Simulation summary

* cubic perovskite KTO: r²SCAN cell volume per atom 12.8 A^3/atom [measured: volume 12.69 Å³/atom (298 K, diffraction)]
* PbPtCl6 (R-3m): SevenNet-l3i5 (machine-learned potential) (remark: doubtful: it relaxed to a cell whose proportions differ from the given one's by over 8%; without LO-TO splitting) ω_max(Γ) 320 cm^-1